Simulation summary

Crystal; Symmetry; System; Method; Result; experiment
C10H8N2; P2_1/c, monoclinic; uniaxial [001] strain of +2%; HSE06+D3; "lattice parameter along the a axis 3.927 Å; b lattice parameter 9.169 Å; c 11.73 Å; mass per unit volume 1.228 g/cm^3; mean distance to the closest neighbouring atom 1.163 Å; distance from nitrogen to the closest atom in its first coordination shell 1.169 Å"; C10H8N2 (P21/c): a = 3.975, b = 9.263, c = 11.591 Å (100 K, diffraction, on the paper's own axes)
Ge3Sc2Se3Te3; R3m; at 4 GPa; r2SCAN+rVV10; "lattice parameter along the a axis 3.873 Å; c 60.74 Å; mass per unit volume 5.854 g/cm^3; mean distance to the closest neighbouring atom 2.685 Å; distance from scandium to the closest atom in its first coordination shell 2.634 Å; distance from Sc to its farthest first-shell neighbor 2.916 Å"; -